DFT results

When Bi3InSe6 (R3m, no. 160) is calculated with optB88-vdW (remark: without LO-TO splitting), the highest phonon wavenumber at q = 0 (without LO–TO splitting) is 179 cm⁻¹.
We ran HSE06 on CoB (cobalt monoboride) (Cmcm, no. 63) ([010], [100] shear strain component = +1.12%) (remark: without LO-TO splitting) and found that its highest phonon wavenumber at q = 0 (without LO–TO splitting) is 727 cm⁻¹.
We ran r2SCAN on FeCoNi2 (P4/mmm, no. 123) (remark: without LO-TO splitting) and found that its highest phonon wavenumber at q = 0 (without LO–TO splitting) is 296 cm⁻¹.
We ran PBEsol on Rh3Ir (Pm-3m, no. 221) (-3% [001] uniaxial strain) (remark: without LO-TO splitting) and found that its highest phonon wavenumber at q = 0 (without LO–TO splitting) is 248 cm⁻¹.
We ran PET-OMAD-S (machine-learned potential) on Cu2CdTiS2Se2 (C2, no. 5) (remark: without LO-TO splitting) and found that its highest phonon wavenumber at q = 0 (without LO–TO splitting) is 399 cm⁻¹.
When O1-nickel dioxide (P-3m1, no. 164) (-1.6% [1-100] uniaxial strain) is calculated with LDA (remark: doubtful: it relaxed to a cell whose proportions differ from the given one's by over 8%; without LO-TO splitting), the highest phonon wavenumber at q = 0 (without LO–TO splitting) is 669 cm⁻¹.
We ran HSE06 on Be2CdHgTe4 (I-4, no. 82) (remark: without LO-TO splitting) and found that its highest phonon wavenumber at q = 0 (without LO–TO splitting) is 458 cm⁻¹.
We ran PBEsol on A-type lanthanum oxide (uniaxial [1-100] strain of +1.5%, laterally clamped) (remark: without LO-TO splitting) and found that its highest phonon wavenumber at q = 0 (without LO–TO splitting) is 433 cm⁻¹. Experimentally, unstrained La2O3 (P-3m1) has a highest zone-centre phonon of 408 cm⁻¹ (single crystal, Raman spectroscopy).